Computed values

We ran r²SCAN on Zn14Pt3La2 (space group #166) and found that its ΔHf is -0.48 eV/atom. We ran r²SCAN on BaYb3O4 (space group I4/mmm) and found that its ρ is 9.56 g cm⁻³, its ΔE vs. competing phases is 151 meV per atom and its E_coh is 5.36 eV/atom. When VSrCs2I6 (space group #14) is calculated with PBE, the site magnetic moment (max.) is 2.64 μ_B, the saturation magnetic polarisation Js is 0.00 T and the energy advantage of parallel spin alignment over the best alternative arrangement is -1 meV per magnetic atom. When Mn3MoB4 (space group #6) is calculated with r²SCAN, the mean atomic volume is 9.1 A^3/atom. We ran r²SCAN+U on MnBiF8 (space group #65) and found that its site magnetic moment (max.) is 3.12 μ_B, its saturation magnetic polarisation Js is 0.00 T and its energy advantage of parallel spin alignment over the best alternative arrangement is -28 meV per magnetic atom. When InTl4Pd3Cs2 (space group #166) is calculated with r²SCAN, the magnetic moment is 0.00 μB per atom. We ran r²SCAN on PdRhFe2 (space group #139) and found that its site magnetic moment (max.) is 3.37 μ_B, its saturation magnetic polarisation Js is 1.67 T, its absolute value of the spin polarization at EF is 72 % and its energy advantage of parallel spin alignment over the best alternative arrangement is 21 meV per magnetic atom. We ran HSE06 on MnCsTe2 (space group #119) and found that its magnetic moment is 1.00 μB per atom. When Al3AgTe5 (space group #4) is calculated with r²SCAN, the mean atomic volume is 31.6 A^3/atom. When KRbCsAs7 (space group #1) is calculated with HSE06, the computed energy band gap is 2.34 eV. We ran PBE on SrBrCl (space group #62) and found that its ρ is 3.97 g cm⁻³, its ΔE vs. competing phases is 7 meV per atom and its E_coh is 3.81 eV/atom. We ran HSE06 on Fe2SeS3 (space group #4) and found that its computed minimum direct band gap is 1.92 eV. We ran r²SCAN on Al2CoFe (space group #139) and found that its shear modulus of elasticity is 110.8 GPa and its Young's modulus E is 269 GPa. When calcium manganate (space group #62) is calculated with HSE06, the computed minimum direct band gap is 2.59 eV. In the lab, it shows an optical gap of 1.55 eV (at room temperature, from the onset of optical conductivity). When BaF2 (space group P63mc) is calculated with PBE, the mean atomic volume is 20.1 A^3/atom. Experiment gives BaF2 (Fm-3m) a volume of 19.86 Å³/atom (diffraction). When sulvanite-type copper niobium sulfide is calculated with r²SCAN+rVV10, the ρ is 4.25 g cm⁻³, the ΔE vs. competing phases is -43 meV per atom and the E_coh is 4.62 eV/atom. When SmPd5Si (space group P4/mmm) is calculated with PBE (remark: 4f moments left out), the magnetic moment is 0.00 μB per atom. We ran r²SCAN on Ir6FeMn3 (space group #139) (remark: the magnetic order is undecided) and found that its site magnetic moment (max.) is 3.49 μ_B, its saturation magnetic polarisation Js is 0.27 T, its absolute value of the spin polarization at EF is 13 % and its energy advantage of parallel spin alignment over the best alternative arrangement is -281 meV per magnetic atom. When IrHf (space group #123) is calculated with r²SCAN, the magnetic moment is 0.00 μB per atom. When TiBeN2 (space group #14) is calculated with r²SCANh, the computed energy band gap is 2.65 eV. When Rh4LaSi4 (space group #97) is calculated with r²SCAN, the mean atomic volume is 17.1 A^3/atom. We ran r²SCAN+rVV10 on TlInCl2 (space group P21/m) and found that its mean atomic volume is 28.9 A^3/atom. When InAsO4·H2O (space group #2) is calculated with r²SCAN+rVV10, the mean atomic volume is 10.7 A^3/atom. We ran r²SCAN on Sn3Mn2 (space group #12) and found that its bulk elastic modulus is 54 GPa. When BeCN2 (space group I-4m2) is calculated with r²SCAN, the ΔHf is -0.54 eV/atom. We ran r²SCAN on Lu3SbF12 (space group #156) and found that its computed energy band gap is 5.17 eV. When calcium monophosphide (space group #189) is calculated with r²SCAN, the mean atomic volume is 24.1 A^3/atom. We ran HSE06 on SrAgPoF (space group P4/nmm) and found that its computed energy band gap is 1.36 eV. We ran r²SCAN+U on Fe5O4F4 (space group R3m) and found that its site magnetic moment (max.) is 3.85 μ_B, its saturation magnetic polarisation Js is 0.89 T and its energy advantage of parallel spin alignment over the best alternative arrangement is -110 meV per magnetic atom. We ran HSE06+D3 on TiZn2Se4 (space group #121) and found that its mean atomic volume is 24.2 A^3/atom. We ran r²SCAN on Bi2GaCa3Ba3 (space group #189) and found that its mean atomic volume is 37.9 A^3/atom. When PtBrCl (space group #4) is calculated with HSE06, the computed minimum direct band gap is 2.45 eV.